Crystal; Space group; Method; Volume per atom [Å^3/atom]; experiment
rhombohedral intermetallic Sc2Co17; #166; DFT-PBE; 12; -
YPtSn; P-62m; DFT-r2SCAN; 22; -
CrPdP; Pnma; DFT-PBE; 14; -
tetragonal Li6BN2H3; #139; DFT-r2SCAN; 10; -
rhombohedral NaBaTiNbO6; #160; DFT-r2SCAN; 13; -
tetragonal intermetallic La2PdPtBi2; #115; DFT-HSE06; 27; -
Mg2RuH4; Cmcm; DFT-r2SCAN; 10; volume 10.00 Å³/atom (diffraction)
monoclinic CsInTe3 (cesium indium telluride); #14; r2SCAN+rVV10; 42; -